Simulation summary

At the HSEsol level, Pt5PbGe (space group P4/mmm) shows an elastic constant C33 of 302.6 GPa, an elastic constant C44 of 72.14 GPa, a Poisson's ratio (Hill average) of 0.350, a longitudinal speed of sound in a polycrystal of 4.161 km/s, a transverse speed of sound in a polycrystal of 1.999 km/s and an elastic Debye temperature of 263.9 K.
According to r²SCAN, Au3GaTe4 (space group I-42m) has an elastic constant C33 of 71.24 GPa, an elastic constant C44 of 18.23 GPa and a Poisson's ratio (Hill average) of 0.406.
At the GGA-PBEsol level, Sr3Al3Ge2TaO14 (space group P321) shows an elastic constant C33 of 200.9 GPa, an elastic constant C44 of 56.41 GPa, a Poisson's ratio (Hill average) of 0.294, a longitudinal speed of sound in a polycrystal of 5.749 km/s, a transverse speed of sound in a polycrystal of 3.105 km/s and an elastic Debye temperature of 438.5 K.
According to r²SCAN, In4AlP3As2 (space group I-4m2) (on the lattice of In4AlP3Sb2) has an elastic constant C33 of 72.93 GPa, an elastic constant C44 of 41.09 GPa, a Poisson's ratio (Hill average) of 0.191, a longitudinal speed of sound in a polycrystal of 4.483 km/s, a transverse speed of sound in a polycrystal of 2.770 km/s and an elastic Debye temperature of 298.8 K.
According to GGA-PBEsol, Hf2Cu2PbSiAs2 (space group P-4m2) has an elastic constant C33 of 178.5 GPa, an elastic constant C44 of 65.04 GPa, a Poisson's ratio (Hill average) of 0.273, a longitudinal speed of sound in a polycrystal of 4.499 km/s, a transverse speed of sound in a polycrystal of 2.516 km/s and an elastic Debye temperature of 324.9 K.
At the GGA-PBEsol level, NbWMn4 (space group P-3m1) shows an elastic constant C33 of 460.8 GPa, an elastic constant C44 of 94.03 GPa, a Poisson's ratio (Hill average) of 0.346, a longitudinal speed of sound in a polycrystal of 6.219 km/s, a transverse speed of sound in a polycrystal of 3.020 km/s and an elastic Debye temperature of 437.1 K.
Experiment gives WC (P-6m2) a C33 of 972 GPa (single crystal, ultrasonic pulse-echo), a C44 of 328 GPa (single crystal, ultrasonic pulse-echo), a Poisson's ratio of 0.22 (hexagonal), a longitudinal speed of sound of 6655 m/s, or 6.655 km/s, a transverse speed of sound of 4.3 km/s (ceramic, hot-pressed, 2.8 wt% W2C, about 1% porosity) and a Debye temperature of 493 K (hexagonal, calorimetric, computed per mole of metal atoms, not per mole of all atoms, low-temperature specific heat). According to GGA-PBEsol, hexagonal WC (space group P-6m2) has an elastic constant C33 of 984.9 GPa, an elastic constant C44 of 321.2 GPa, a Poisson's ratio (Hill average) of 0.208, a longitudinal speed of sound in a polycrystal of 7.134 km/s, a transverse speed of sound in a polycrystal of 4.331 km/s and an elastic Debye temperature of 655.1 K.
According to GGA-PBEsol, Nb3Ni2 (space group P6_3/mmc) (lattice parameters set to Nb3Pt2 values) has an elastic constant C33 of 121.9 GPa, an elastic constant C44 of 42.67 GPa, a Poisson's ratio (Hill average) of 0.354, a longitudinal speed of sound in a polycrystal of 4.151 km/s, a transverse speed of sound in a polycrystal of 1.973 km/s and an elastic Debye temperature of 247.9 K.
According to WC, CaZnGe (space group P63/mmc) has an elastic constant C33 of 63.71 GPa, an elastic constant C44 of 45.98 GPa, a Poisson's ratio (Hill average) of 0.197, a longitudinal speed of sound in a polycrystal of 5.089 km/s, a transverse speed of sound in a polycrystal of 3.126 km/s and an elastic Debye temperature of 372.7 K.
At the GGA-PBEsol level, Ag3O2 (space group R-3m) shows an elastic constant C33 of 69.16 GPa, an elastic constant C44 of 7.17 GPa, a Poisson's ratio (Hill average) of 0.425, a longitudinal speed of sound in a polycrystal of 2.719 km/s, a transverse speed of sound in a polycrystal of 0.981 km/s and an elastic Debye temperature of 131.9 K.
According to r²SCAN+rVV10, CdCoSe2 (space group P-4m2) (remark: not the ground state) has an elastic constant C33 of 20.74 GPa, an elastic constant C44 of 14.89 GPa, a largest spin moment on one atom of 2.519 μB and a Poisson's ratio (Hill average) of 0.293.
At the GGA-PBEsol level, TaTiN (space group P4/nmm) shows an elastic constant C33 of 213.2 GPa, an elastic constant C44 of 121.8 GPa, a Poisson's ratio (Hill average) of 0.330, a longitudinal speed of sound in a polycrystal of 5.423 km/s, a transverse speed of sound in a polycrystal of 2.731 km/s and an elastic Debye temperature of 394.6 K.
At the GGA-PBEsol level, La3Au3AsP2H3 (space group R3) shows an elastic constant C33 of 111.5 GPa, an elastic constant C44 of 58.30 GPa, a Poisson's ratio (Hill average) of 0.267, a longitudinal speed of sound in a polycrystal of 4.203 km/s, a transverse speed of sound in a polycrystal of 2.371 km/s and an elastic Debye temperature of 303.1 K.
According to r²SCAN, Os4IrCoSi2 (space group P-4m2) has an elastic constant C33 of 489.3 GPa, an elastic constant C44 of 143.6 GPa, a Poisson's ratio (Hill average) of 0.358, a longitudinal speed of sound in a polycrystal of 5.305 km/s, a transverse speed of sound in a polycrystal of 2.494 km/s and an elastic Debye temperature of 354.4 K.
At the GGA-PBEsol level, ordered YTe0.5S0.5 (space group P6_3/mmc) shows an elastic constant C33 of 140.5 GPa, an elastic constant C44 of 74.68 GPa, a Poisson's ratio (Hill average) of 0.262, a longitudinal speed of sound in a polycrystal of 5.019 km/s, a transverse speed of sound in a polycrystal of 2.850 km/s and an elastic Debye temperature of 327.5 K.
At the r²SCAN level, InAl4N2As3 (space group I-4m2) shows an elastic constant C33 of 118.4 GPa, an elastic constant C44 of 54.99 GPa, a Poisson's ratio (Hill average) of 0.301, a Vickers hardness (empirical estimate) of 6.923 GPa, a longitudinal speed of sound in a polycrystal of 6.008 km/s and a transverse speed of sound in a polycrystal of 3.205 km/s.